[HSEsol] gallium telluride Ga₂Te₅ in I4/m: computed least direct gap = 1.50 eV, computed band gap with spin-orbit coupling = 1.40 eV, density = 6.01 g/cm³, energy above competing phases = -13 meV/atom; vs experiment: density 5.85 g/cm³ (tetragonal, single crystal, directly measured density); Ga2Te5 (I4/m): smallest direct gap 1.36 eV (film, optical absorption corrected for scattering)
[HSE06] antiperovskite Sr₃BiN: computed least direct gap = 0.92 eV; vs experiment: band gap 0.89 eV (powder, diffuse reflectance)
[r2SCAN+U] sodium gadolinium titanium oxide NaGdTi₂O₆ in Pmc2₁: computed least direct gap = 3.37 eV
[HSE06+D3] ZnInAsSe in R3m: computed least direct gap = 1.11 eV, density = 5.56 g/cm³, energy above competing phases = 50 meV/atom
[HSE06] Cs2Tb6N2Te7 in C2/m (remark: 4f levels left out): computed least direct gap = 1.50 eV
[HSE06] barium arsenide Ba₃As₄ in Fdd2: computed least direct gap = 1.01 eV
[r2SCAN+rVV10] VSe2 in P-6m2: computed least direct gap = 0.54 eV
[HSE06] ABW-type CsFeSiO₄: computed least direct gap = 4.66 eV
[HSE06] magnesium zirconium nitride Mg₄ZrN₄ in P-1: computed least direct gap = 2.55 eV
[HSE06] Sr4TiN4 in P-1: computed least direct gap = 2.17 eV, computed band gap with spin-orbit coupling = 1.97 eV
[HSE06] beryllium cadmium tin arsenide BeCdSn₂As₄ in I-42m: computed least direct gap = 0.67 eV
[HSEsol] magnesium cadmium selenide Mg₂CdSe₃ in Cmc2₁: computed least direct gap = 2.88 eV, computed band gap with spin-orbit coupling = 2.75 eV, density = 4.15 g/cm³, energy above competing phases = 17 meV/atom
[HSE06] Zn₂TeS in I-42d: computed least direct gap = 2.51 eV
[r2SCAN0] Li₃Ca₂SbO₆ in C2/m: computed least direct gap = 6.39 eV, density = 3.86 g/cm³, energy above competing phases = 29 meV/atom
[HSE06] Ba₂InSbO₆ in Fm-3m: computed least direct gap = 2.62 eV
[HSE06] orthorhombic BaSi₂: computed least direct gap = 1.41 eV; vs experiment: BaSi2 (Pnma): smallest direct gap 1.39 eV (film, 500 nm, 295 K, direct absorption edge from photocurrent spectrum)